Simulation summary

r2SCAN+D3(BJ) run on C2N2O2Se in Pnma, at 1 GPa finished: electron effective mass m* = 2.08 mₑ
PET-OMat-S (machine-learned potential) run on ordered Zr0.5Ti0.5FeIrGa in I-4 finished: bulk modulus K = 206 GPa
DFT (PBEsol) run on Ag3BiSe4 in Pc finished: density of states within about 0.4 eV of the Fermi energy = 0.577 states/eV per atom, E − E(I-42m ordering) = 23.32 meV/atom
WC run on Ba2CaTcO6 in I4/m (remark: doubtful: it includes the strain energy of another functional's geometry) finished: formation energy = -2.52 eV per atom
HSE06+D3 run on C3H9ClPb in P21/m finished: volumetric mass density = 2.840 g/cm^3, avg. NN distance rNN = 1.273 angstrom, lattice angle β of the conventional cell = 89.93 °, average Pb-site bond length (3 nearest neighbors) = 2.198 angstrom
PET-MAD-S 1.6 (machine-learned potential) run on SrCF in C2/m, -1.5% biaxial strain in the (001) plane finished: strain energy per atom = 2.572 meV/atom, mean biaxial stress (tension positive) = -1.514 GPa
r2SCAN-L run on ZrCu4Ga in F-43m finished: V/N = 14.0 Å3/atom
DFT (PBEsol) run on CrIr3 in Pm-3m finished: bulk modulus K = 349 GPa
SCAN run on GaLuO3 in R3m finished: formation energy = -2.54 eV per atom
optPBE-vdW run on V2Rh2GaAl in P-6m2 finished: density of states within about 0.2 eV of the Fermi energy = 0.621 states/eV per atom
DFT (r2SCAN) run on V3W2 in C2/m finished: lattice parameter a = 12.60 angstrom, lattice parameter b = 4.264 angstrom, lattice parameter c = 5.378 angstrom, volumetric mass density = 12.10 g/cm^3, avg. NN distance rNN = 2.612 angstrom, lattice angle β of the conventional cell = 98.66 °
PET-OMat-S (machine-learned potential) run on ScAgNiGa in F-43m finished: Debye temperature (elastic) = 186.2 K
DFT (PBEsol) run on Ag2GeS3 in Cc (remark: doubtful: the gap is so narrow that the bands may be inverted) finished: hole effective mass (harmonic mean over directions) = 0.210 mₑ
DD-r2SCANH run on NaBaTiBiO6 in F-43m, on the lattice of NaSrTiBiO6 finished: calculated direct band gap = 3.020 eV
GW (G0W0@PBE) run on ordered In0.5Ga0.5P0.75As0.25 in Pm, +1.5% biaxial strain in the (001) plane finished: calculated direct band gap = 0.746 eV
DFT (PBEsol) run on Mn2Ni2Al7 in C2/m finished: density of states within about 0.4 eV of the Fermi energy = 0.461 states/eV per atom
DFT (r2SCAN) run on Mn2CoGe in F-43m finished: magnetization M = 2.24 μB per atom; vs lab value: saturation moment per atom 0.7475 μB (polycrystal, 5 K, SQUID)
PET-OMat-S (machine-learned potential) run on ordered MnSe0.5Te0.5 in Cm finished: bulk modulus K = 35 GPa
SCAN run on TiMnCrO6 in P312 (remark: not the ground state; doubtful: it includes the strain energy of another functional's geometry) finished: formation energy = -2.52 eV per atom
DFT (PBEsol) run on LiTlTiF6 in P312, +3% biaxial strain in the (0001) plane, other dimensions held finished: strain energy per atom = 4.111 meV/atom, mean biaxial stress (tension positive) = 1.933 GPa
DFT (PBEsol) run on TiFe5Co3 in Imm2 (remark: doubtful) finished: magnetization M = 1.76 μB per atom
rigid-ion Morse (force field) run on Sr4CaO5 in I4/m finished: V/N = 16.3 Å3/atom
r2SCAN+rVV10 run on Rh2Cu3 in R-3m finished: V/N = 12.4 Å3/atom
DFT (PBEsol) run on PuRuB4 in Cmmm, +1% uniaxial strain along [010] (remark: not the ground state) finished: magnetization M = 0.75 μB per atom